Calculated properties

In experiments on CsPbI2Br (P21/m) at ambient pressure, the volume is 48.16 Å³/atom (295 K, diffraction).
Q: What does DFT-PBEsol give for CsPbI2Br [P4/mmm] (at 4 GPa)?
A: The atomic volume is 39.6 A^3/atom.

In experiments on AgAl (R-3m), the volume is 17.18 Å³/atom (diffraction).
Task: estimate the TPSS result for AgAl [P-6m2].
Answer: atomic volume 16.4 A^3/atom

Task: estimate the DFT-PBEsol result for NbW3 [Fm-3m].
Answer: atomic volume 16.0 A^3/atom

Experimentally, CdSO4 (Pmn21) has a volume of 12.12 Å³/atom (diffraction).
Task: estimate the PET-OMat-S (machine-learned potential) result for CdSO4 [Cmcm].
Answer: atomic volume 13.9 A^3/atom

Task: estimate the PET-OMAD-S (machine-learned potential) result for RhAuPb4 [I422] (-1.6% uniaxial strain along [110]).
Answer: atomic volume 23.3 A^3/atom

Q: What does GFN1-xTB (tight binding) give for W2Mo2S5Se3 [Pm] (+2.4% uniaxial strain along [100])?
A: The atomic volume is 18.3 A^3/atom.

In experiments on unstrained MoP (P-6m2), the volume is 14.35 Å³/atom (diffraction).
Task: estimate the DFT (LDA) result for WC-type MoP (-2.4% uniaxial strain along [0001]).
Answer: atomic volume 13.9 A^3/atom

Q: What does DFT-PBE give for Pb3CGe2 [P3m1]?
A: The atomic volume is 28.7 A^3/atom.

Q: What does PET-MAD-S 1.6 (machine-learned potential) give for Sn3P4 [P63/m]?
A: The atomic volume is 29.7 A^3/atom.

Experimentally, unstrained Ba2H3NO6 (P-62m) has a volume of 13.09 Å³/atom (150 K, diffraction).
Q: What does DFT-r2SCAN give for Ba2H3NO6 [P-62m] (-1% uniaxial strain along [0001])?
A: The atomic volume is 13.1 A^3/atom.

Task: estimate the PET-OMat-S (machine-learned potential) result for TaNbV2O10 [Pm].
Answer: atomic volume 16.6 A^3/atom

Q: What does DFT-r2SCAN give for ZnSiN2 [R3m]?
A: The atomic volume is 10.5 A^3/atom.

Task: estimate the EAM (force field) result for CuZr [Pm-3m] (+1% uniaxial strain along [110]).
Answer: atomic volume 16.8 A^3/atom

Q: What does PET-OMat-S (machine-learned potential) give for IrAuAg2 [Pmm2]?
A: The atomic volume is 16.8 A^3/atom.

Task: estimate the DFT (LDA) result for Ni6Ge2P [P-62m] (+2% biaxial strain in the (0001) plane).
Answer: atomic volume 11.1 A^3/atom

Experiment gives unstrained Ti3Ir (Pm-3n) a volume of 15.64 Å³/atom (diffraction).
Q: What does MACE-MPA-0 (machine-learned potential) give for A15 Ti3Ir [Pm-3n] (-2% biaxial strain in the (111) plane)?
A: The atomic volume is 15.2 A^3/atom.

Q: What does DFT-PBEsol give for PtPdTe4 [P2/m]?
A: The atomic volume is 24.1 A^3/atom.

Q: What does PET-OMat-S (machine-learned potential) give for BePr3PTe4 [P-43m]?
A: The atomic volume is 33.8 A^3/atom.

Q: What does PET-MAD-S 1.6 (machine-learned potential) give for Ba2ZrTiO6 [P4/mmm] (+1% uniaxial strain along [110])?
A: The atomic volume is 13.8 A^3/atom.

Q: What does DFT-PBE give for FeMn3PtNi3 [P-4m2]?
A: The atomic volume is 12.7 A^3/atom.

Measurements on unstrained SiC (P3m1) find a volume of 10.34 Å³/atom (diffraction).
Task: estimate the DFT-PBE result for 10H-SiC [P3m1] (-1% uniaxial strain along [1-100]).
Answer: atomic volume 10.4 A^3/atom

Task: estimate the PET-OMAD-S (machine-learned potential) result for In4AlGaAs4Sb2 [P3m1] (-2.4% uniaxial strain along [1-100]).
Answer: atomic volume 28.1 A^3/atom

Q: What does DFT-PBE give for ZnTaN2 [P-6m2]?
A: The atomic volume is 10.9 A^3/atom.

Task: estimate the DFT-PBE result for SrCa3O4 [R-3m].
Answer: atomic volume 15.0 A^3/atom

Q: What does PBE+D3(BJ) give for InGa3O6 [R3]?
A: The atomic volume is 10.8 A^3/atom.

Experiment gives unstrained Ga2O3 (C2/m) a volume of 10.44 Å³/atom (273 K, diffraction).
Task: estimate the MACE-MPA-0+D3(BJ) (machine-learned potential) result for beta-Ga2O3 [C2/m] (+3% biaxial strain in the (001) plane).
Answer: atomic volume 11.2 A^3/atom

Task: estimate the DFT-PBEsol result for SrHfBi2Sb4 [P4/mmm] (at 1 GPa).
Answer: atomic volume 26.7 A^3/atom

Task: estimate the DFT (LDA) result for Ge2SiC [P3m1] (at 12 GPa).
Answer: atomic volume 15.5 A^3/atom

Task: estimate the DFT-PBE result for Fe3Co2 [C2/m] (+2% biaxial strain in the (010) plane).
Answer: atomic volume 11.7 A^3/atom

Task: estimate the r²SCAN+D3(BJ) result for NbHfS4 [P-3m1].
Answer: atomic volume 20.7 A^3/atom

Q: What does DFT-PBEsol give for HfZrSe4 [R-3m] (+3% biaxial strain in the (0001) plane)?
A: The atomic volume is 22.0 A^3/atom.

Q: What does DFT-PBE give for GaAl3PAs3 [R3m]?
A: The atomic volume is 22.9 A^3/atom.